Computed values

Within LDA, InP is found to have a cell volume per atom of 24.7 A^3/atom. Experimentally, it has a volume of 25.27 Å³/atom (diffraction).
ZrMoW4 in F-43m was studied in PET-OMAD-S (machine-learned potential), where its cell volume per atom equals 17.2 A^3/atom.
Within GGA-PBEsol, MgNi2AuN in P4/mmm, tetragonal is found to have a cell volume per atom of 11.9 A^3/atom.
Hf$_{4}$CN$_{3}$ in Pmmm was studied in HSE, where its cell volume per atom equals 11.8 A^3/atom.